When a (110)-oriented surface of orthorhombic tridymite (silica) [C222_1] (13.1 Å film) is calculated with DFT (PBE), the theoretical Eg (direct) is 1.734 eV. Experiment gives bulk SiO2 (P42/mnm) an optical gap of 8.75 eV (single crystal, 290 K, optical absorption threshold).